First-principles data

crystal & space group & case & functional & result & experimental value \\
\hline
Cu$_{2}$SeS$_{3}$ & R-3 & - & r2SCAN+rVV10 & crystallographic density D$_{x}$ 5.00 g/cm^3; energy relative to the most stable decomposition products 25 meV/atom; cohesion energy 3.54 eV atom⁻¹; total density of states (TDOS) at E$_{F}$ 0.50 per eV per atom & - \\
TeO$_{3}$ & R-3c & gap: HSE06, wavelength: 589, thickness: 500 & r2SCAN with independent particles and HSE06's gap, at 589 nm & real part of the refractive index at 589 nm (provided the direct gap exceeds the photon energy) 2.14; Δn at 589 nm (for hν < direct E$_{g}$) 0.039 & - \\
KCuFeSe$_{2}$ & Cccm & - & r2SCAN & net spin moment 0.00 μB per atom & - \\
BaZnGe & P4/nmm & - & r2SCAN & volume 26.5 Å^3/atom & BaZnGe (P63/mmc): volume 27.68 Å³/atom (diffraction) \\
CaC$_{2}$ & Pa-3 & - & r2SCAN & net spin moment 0.00 μB per atom & - \\
PbPoS$_{3}$ & Pnma & - & HSE06 & calculated direct band gap 1.39 eV & - \\
Rb$_{2}$ScReO$_{6}$ & P-31c & - & r2SCAN & crystallographic density D$_{x}$ 5.10 g/cm^3; energy relative to the most stable decomposition products 121 meV/atom; cohesion energy 5.36 eV atom⁻¹ & - \\
ThSCl$_{2}$ & Pnma & - & r2SCAN+D4 & volume 24.1 Å^3/atom & - \\
Ra$_{2}$ScNbO$_{6}$ & P4mm & - & r2SCAN & volume 14.6 Å^3/atom & - \\
Li$_{2}$ZnTiO$_{4}$ & Pm & - & HSE06 & ΔE$_{f}$ -2.36 eV atom⁻¹ & - \\
CrAsS$_{4}$ & P2/c & - & PBE & highest magnetic moment on any atom 2.16 μ_B; magnetization 0.00 T; energy of the lowest non-ferromagnetic order relative to the ferromagnetic state -64 meV per magnetic atom & - \\
EuZrS3 & Pnma & - & r2SCAN & net spin moment 0.00 μB per atom & - \\
HfPtAl & Pnma & - & PBE & net spin moment 0.00 μB per atom & - \\
ZrAu & Pm-3m & - & PBE & net spin moment 0.00 μB per atom & - \\
LiNi$_{2}$O$_{4}$ & P2/m & - & r2SCAN+U & ΔE$_{f}$ -1.19 eV atom⁻¹ & - \\
Li$_{7}$Si$_{2}$O$_{6}$(AsO$_{4}$) & Pmn2$_{1}$ & - & r2SCAN & ΔE$_{f}$ -2.47 eV atom⁻¹ & - \\
EuPt$_{2}$Al$_{2}$ & Fmmm & - & r2SCAN & volume 19.4 Å^3/atom & - \\
H2O & Cmc21 & - & HSE06 & calculated direct band gap 7.54 eV; crystallographic density D$_{x}$ 0.97 g/cm^3; energy relative to the most stable decomposition products -366 meV/atom & density 0.92 g/cm³ (ice XI (orthorhombic)); H2O (ice, P63/mmc): optical gap 7.4 eV (ultraviolet absorption edge) \\
CaFe$_{2}$Si$_{2}$ & I4/mmm & - & r2SCAN & ΔE$_{f}$ -0.35 eV atom⁻¹ & - \\
Mn$_{2}$Nb$_{2}$O$_{9}$ & C2/m & - & r2SCAN+U & net spin moment 0.00 μB per atom & - \\
YBiCl$_{6}$ & P-6 & - & HSE06 & calculated direct band gap 4.44 eV & - \\
BaAc$_{2}$Th$_{2}$O$_{8}$ & R-3m & - & r2SCAN & volume 17.1 Å^3/atom & - \\
MnTiO$_{4}$ & I4$_{1}$/a & - & r2SCAN+U & crystallographic density D$_{x}$ 4.68 g/cm^3; energy relative to the most stable decomposition products 19 meV/atom & - \\
NiRh2Te4 & Fd-3m & - & PBE & ΔE$_{f}$ -0.36 eV atom⁻¹ & - \\